DFT results

| crystal | symmetry | case | functional | result | lab value |
|---|---|---|---|---|---|
| 2H-CdI₂ | - | - | r²SCAN+rVV10 | lowest optical vibration at Γ 58 cm⁻¹; highest vibration at Γ, with the longitudinal shift 150 cm⁻¹; least principal static permittivity 5.28 | - |
| vaterite-type HoBO₃ | C2/c, no. 15 | temperature: 300 | Boltzmann equation in r²SCAN | mean lattice thermal conductivity at 300 K by the Boltzmann equation in r2SCAN 6.14 W/(m K); lattice thermal conductivity in r2SCAN at 300 K in the worst direction 5.41 W/(m K); ratio of the lattice thermal conductivity in r2SCAN at 300 K in the best direction to that in the worst 1.3; mean width of the phonons, as a share of their frequency, in r2SCAN at 300 K 2.1 %; share of the lattice thermal conductivity that is tunnelling between modes at 300 K by the Boltzmann equation in r2SCAN 7 % | - |
| Ga₂OSe₂ | Cm, no. 8 | - | HSE06 | theoretical band gap 3.01 eV | - |
| rutile-type CoF₂ | - | - | HSE06 | largest atomic moment 2.65 μB; magnetisation 0.00 T; lead of parallel spins over the best other order -12 meV per magnetic atom | ordered moment = 2.57 μB (rutile, powder, for Co, neutron diffraction) |
| HgCs₄P₂ | R3̄m, no. 166 | - | r²SCAN+rVV10 | density 4.31 g/cm³; energy above competing phases -58 meV/atom; cohesive energy 2.06 eV/atom | - |
| Li4MgPdHg2 | I4/mmm | - | r2SCAN | volume 16.3 Å³/atom | - |
| KSbP2S6 | Pc | - | r2SCAN | net moment 0.00 μB/atom | - |
| half-Heusler LuPtSb | F-43m | - | r2SCAN | volume 22.8 Å³/atom | - |
| AgPrSb₂ | P4/nmm, no. 129 | - | a learned potential, Reuss's bound at 300 K, on a structure that the potential relaxed and DFT didn't | Reuss bulk modulus at 300 K by a learned potential 69 GPa | - |
| InCaSbTe | P3m1, no. 156 | - | HSE06 | theoretical band gap 1.12 eV | - |
| Li₂O₂ | C2/m, no. 12 | - | r2SCAN | theoretical least direct gap 3.48 eV | Li2O2 (P63/mmc): optical gap = 3.0 eV (powder, 295 K, UV/Vis diffuse reflectance) |
| PdSrCl₆ | F4̄3m, no. 216 | - | HSE06 | theoretical band gap 1.92 eV | - |